Simulation summary

* BaCu₃InS₄ (Ama2, No. 40), aluminum on the indium site, 1/4 substitution: PBEsol theoretical widest band gap in the vicinity of the Fermi level 0.942 eV, theoretical occupied-unoccupied gap 0.942 eV [measured: undoped BaCu3InS4 (Ama2): band gap = 2.02 eV (UV-vis diffuse reflectance)]
* (110)-oriented MnP-type platinum monosilicide surface, 6.1 Å thick: HSE06 DOS near E_F (about ±0.2 eV) 0.297 states/eV per atom